DFT results

monoclinic Na3Mg2BiO6 (space group C2/m), calcium incorporated on the sodium sublattice (site 1 of 2), 1 out of 12 | r²SCAN | lattice constant a 5.454 Å | lattice constant b 9.468 Å | lattice constant c 5.700 Å | mean distance from the doped site to its 6 nearest neighbours 2.355 Å | change in volume per atom 1.325 %
rhombohedral Ga6Al2NP7 (space group R3m) | r²SCAN | lattice constant a 3.790 Å | lattice constant c 74.13 Å
Cd2SnS2Se (space group P3m1), Cl substituting for Se, 1 in 4 | r²SCAN | lattice constant a 3.993 Å | lattice constant c 9.878 Å | mean distance from the doped site to its 6 nearest neighbours 2.977 Å | change in volume per atom 0.603 %
orthorhombic Sc3CoCu2 (space group Cmmm) | GGA-PBEsol | lattice constant a 4.522 Å | lattice constant b 13.44 Å | lattice constant c 3.132 Å
monoclinic MgAl2GeO6 (space group C2/c), indium incorporated on the magnesium sublattice, 1 out of 4 | HSE06 | lattice constant a 8.789 Å | lattice constant b 10.46 Å | lattice constant c 5.632 Å | mean distance from the doped site to its 6 nearest neighbours 2.459 Å | change in volume per atom 3.910 %
trigonal Mg3HfCo8 (space group P3m1) | r²SCAN | lattice constant a 4.827 Å | lattice constant c 7.893 Å
tetragonal Nb5Se4 (space group I4/m), hafnium incorporated on the niobium sublattice (12-fold site), 1 out of 15 | r²SCAN | lattice constant a 9.974 Å | lattice constant c 3.449 Å | mean distance from the doped site to its 12 nearest neighbours 2.901 Å | change in volume per atom 0.623 %
Hf2CoCuGe2 (space group P3m1) | r²SCAN | lattice constant a 4.084 Å | lattice constant c 6.470 Å | density 11.10 g/cm³ | mean distance to the nearest neighbour 2.494 Å | shortest distance between two atoms 2.433 Å
TiMo2 (space group I4/mmm) | r²SCAN | lattice constant a 3.136 Å | lattice constant c 9.571 Å
monoclinic Sc3In2Al3N8 (space group P2/m), tin incorporated on the aluminum sublattice (site 1 of 2), 1 out of 6 | r²SCAN | lattice constant a 5.399 Å | lattice constant b 6.278 Å | lattice constant c 5.402 Å | mean distance from the doped site to its 6 nearest neighbours 2.177 Å | change in volume per atom 2.426 %
tetragonal Ti2SiAs3 (space group P-4m2) | r²SCAN | lattice constant a 3.521 Å | lattice constant c 7.814 Å
rhombohedral CsCdN3O6 (space group R3) | HSE06 | lattice constant a 7.821 Å | lattice constant c 9.501 Å; vs measured: a = 7.72 Å (powder X-ray diffraction)
trigonal Ca6Pt2Au (space group P-31m) | r²SCAN | lattice constant a 7.081 Å | lattice constant c 6.733 Å | density 4.700 g/cm³ | mean distance to the nearest neighbour 2.857 Å | mean distance from Pt to its 6 nearest neighbours 2.842 Å
hexagonal zinc telluride (space group P6_422), zirconium incorporated on the zinc sublattice, 1 out of 12 | r²SCAN | lattice constant a 4.306 Å | lattice constant c 9.879 Å | mean distance from the doped site to its 4 nearest neighbours 2.867 Å | change in volume per atom 2.485 %
monoclinic Ge6S3Se2Te (space group Cm) | GGA-PBEsol | lattice constant a 12.89 Å | lattice constant b 3.880 Å | lattice constant c 11.24 Å | β of the conventional cell 112.1 °
CdTe (space group Pmmn) | r²SCAN | lattice constant a 4.627 Å | lattice constant b 14.34 Å | lattice constant c 6.915 Å